Computed values

| crystal | space group | case | observed | functional | calculated widest gap near the Fermi level [eV] | calculated gap between filled and empty levels [eV] |
|---|---|---|---|---|---|---|
| In2AlSb3 (indium aluminum antimonide) | I-4m2 | neutral Al-on-In antisite, 30 atoms/cell | - | DFT-LDA | 0.360 | 0.360 |
| BiSeI | Pnma | - | band gap = 1.29 eV (powder, diffuse reflectance) | DFT-LDA | 1.347 | 1.347 |